Calculated properties

Formula; Symmetry; System; Functional; Volume [A^3/atom]; experiment
pseudobrookite magnesium dititanate; -; -; PBE; 11.7; volume = 11.37 Å³/atom (diffraction)
argutite (germanium(IV) oxide); -; -; RPBE+D3; 9.7; volume = 9.22 Å³/atom (diffraction)
titanium nickelide; P4/nmm, #129; +2% (001) biaxial strain; PBEsol; 13.4; unstrained TiNi (P21/m): volume = 13.64 Å³/atom (diffraction)
ordered Sn₀.₅Ge₀.₅S₀.₂₅Se₀.₇₅; R3̄m, #166; -; LDA; 22.6; -